[r2SCAN meta-GGA] orthorhombic KPaPdS₃ in Cmcm: volume = 23.8 Å³ per atom
[r2SCAN meta-GGA] orthorhombic FeLa₄S₁₀Sb₂ in Pbcm: volume = 22.8 Å³ per atom [lab value: volume = 22.43 Å³/atom (293 K, diffraction)]
[r2SCAN+U] LiMn(AsO4)(CO3) in P21: volume = 12.7 Å³ per atom
[r2SCAN+rVV10] hexagonal Ba₂CuRh in P6₃/mmc: volume = 34.6 Å³ per atom